Sc6FeTe2 (P-62m): theory against experiment

Band gap: calculated: r2SCAN 0.00 eV; PBEsol 0.00 eV; LDA 0.00 eV | expt.: 0 eV (a metal, no gap)
Lattice constant c: calculated: PBEsol 3.737 Å | expt.: 3.823 Å (polycrystal, 1.5 K, neutron diffraction)
Lattice constant a: calculated: PBEsol 7.62 Å | expt.: 7.665 Å (polycrystal, 1.5 K, neutron diffraction); 7.683 Å (polycrystal, 295 K, powder X-ray diffraction)